Q: What does r²SCAN give for TaVCo6 (Cmmm) (remark: doubtful)?
A: The atomic volume is 11.7 Å³ per atom.

Q: What does PBEsol give for rhombohedral Ga<sub>4</sub>P<sub>3</sub>Sb (R3m, rhombohedral)?
A: The atomic volume is 22.1 Å³ per atom.

Task: estimate the MACE-MPA-0+D3(BJ) (machine-learned potential) result for orthorhombic lanthanum(III) selenide (Pnma, orthorhombic).
Answer: atomic volume 27.4 Å³ per atom

Task: estimate the LDA result for triclinic Bi<sub>2</sub>Te<sub>3</sub>S (P1, triclinic).
Answer: atomic volume 32.3 Å³ per atom

Task: estimate the vdW-DF3-opt1 result for monoclinic Ba<sub>2</sub>BiSbO<sub>5</sub> (P2<sub>1</sub>, monoclinic).
Answer: atomic volume 17.9 Å³ per atom

Q: What does PET-OMAD-S (machine-learned potential) give for C54 titanium disilicide?
A: The atomic volume is 13.8 Å³ per atom.
In experiments on it, the volume is 14.14 Å³/atom (diffraction).

Q: What does rVV10 give for monoclinic gallium monochloride (C2/m, monoclinic) (remark: doubtful: it relaxed to a cell whose proportions differ from the given one's by over 8%)?
A: The atomic volume is 27.4 Å³ per atom.

Task: estimate the TM result for Ba6In2ON (Fm-3m).
Answer: atomic volume 33.2 Å³ per atom

Task: estimate the r²SCAN result for rhombohedral Sc<sub>2</sub>OSeF<sub>2</sub> (R-3m, rhombohedral).
Answer: atomic volume 13.2 Å³ per atom

Task: estimate the LDA result for tetragonal Ta<sub>8</sub>Si<sub>3</sub>Ge (P422, tetragonal).
Answer: atomic volume 15.7 Å³ per atom

Task: estimate the LDA result for tetragonal CaScSe<sub>2</sub> (P4/mmm, tetragonal).
Answer: atomic volume 21.4 Å³ per atom

Task: estimate the r²SCAN result for monoclinic BaSrCdB<sub>2</sub>O<sub>6</sub> (Cm, monoclinic).
Answer: atomic volume 13.0 Å³ per atom

Q: What does N12 give for trigonal Mn<sub>2</sub>RuC<sub>6</sub>As<sub>6</sub> (P-31m, trigonal)?
A: The atomic volume is 20.5 Å³ per atom.

Task: estimate the r²SCAN result for rhombohedral Ga<sub>4</sub>C<sub>3</sub> (R-3m, rhombohedral) (+0.8% (0001) biaxial strain).
Answer: atomic volume 12.5 Å³ per atom

Q: What does rev-vdW-DF2 give for 2H-WSe2 (P63/mmc) (-1.5% uniaxial strain along [11-20])?
A: The atomic volume is 20.4 Å³ per atom.
When unstrained WSe2 (P63/mmc) is measured, the volume is 20.15 Å³/atom (diffraction).

Q: What does r²SCAN give for tetragonal Ca<sub>2</sub>HgGe (I4/mmm, tetragonal)?
A: The atomic volume is 25.3 Å³ per atom.

Task: estimate the r2SCAN+rVV10 result for rhombohedral Mg<sub>3</sub>Nb<sub>2</sub>O<sub>8</sub> (R-3m, rhombohedral).
Answer: atomic volume 11.8 Å³ per atom

Task: estimate the BEEF-vdW result for orthorhombic Rb<sub>2</sub>BeO<sub>2</sub> (Ibam, orthorhombic).
Answer: atomic volume 18.5 Å³ per atom

Task: estimate the PET-OMat-S (machine-learned potential) result for rhombohedral Sn4SSeTe2 (R-3m) (at 3 GPa).
Answer: atomic volume 27.7 Å³ per atom

Q: What does vdW-DF3-opt1 give for tetragonal BaWS<sub>4</sub> (I4<sub>1</sub>/amd, tetragonal)?
A: The atomic volume is 31.1 Å³ per atom.

Q: What does rev-vdW-DF2 give for HfNbSi2As2 (P4mm)?
A: The atomic volume is 17.1 Å³ per atom.

Task: estimate the LDA result for kesterite CZTS (+2.4% (001) biaxial strain).
Answer: atomic volume 19.2 Å³ per atom
As measured, unstrained Cu2ZnSnS4 (I-4) has a volume of 20.02 Å³/atom (293 K, diffraction).

Q: What does SG4 give for rhombohedral YVN<sub>2</sub> (R-3m, rhombohedral)?
A: The atomic volume is 10.9 Å³ per atom.

Q: What does rev-vdW-DF2 give for orthorhombic Ca<sub>2</sub>Rh<sub>3</sub>Co<sub>2</sub>B<sub>4</sub> (Fmmm, orthorhombic)?
A: The atomic volume is 12.6 Å³ per atom.